Simulation summary

Formula	Space group	lab value	Theory	Atomic volume [Å³/atom]
rhombohedral B1 Rh3 Sn1	R-3m	-	r2SCAN meta-GGA	14
orthorhombic Cs1 F6 Mn2	Imma	-	r2SCAN+U	17
monoclinic Eu2 Ni1 O6 Zn1	P2_1/c	-	r2SCAN+U	11
monoclinic Br2 H2 O2 Pb1 Sr1	Cm	-	r2SCAN meta-GGA	20
monoclinic As2 Sn1 Te3 Y6	C2/m	-	r2SCAN+rVV10	28
TlCeMo2O8	P-3m1	-	r2SCAN+U	21
rhombohedral Hf1 Ru4 Sc3	R-3m	-	r2SCAN meta-GGA	16
KNa3Tl2I6	C2/m	-	r2SCAN+rVV10	37
BaCm2O4	Pnma	-	r2SCAN meta-GGA	17
monoclinic (NH4)2SO3·H2O	P2_1/c	volume 9.20 Å³/atom (diffraction)	r2SCAN+rVV10	9
cubic I1 K2 O6 Pr1	Fm-3m	-	r2SCAN meta-GGA	15
hexagonal Co1 Nb4 Se8	P6_3/mmc	-	r2SCAN meta-GGA	20
Ba2Pt6InAs	R-3m	-	r2SCAN meta-GGA	23
tetragonal Au1 Fe1 O4	I4_1md	-	r2SCAN+U	11
monoclinic Cl4 Cs1 K2 Tl1	P2/m	-	r2SCAN+rVV10	33
tetragonal Bi1 In1 Nb2 Rh2	I-42d	-	r2SCAN meta-GGA	20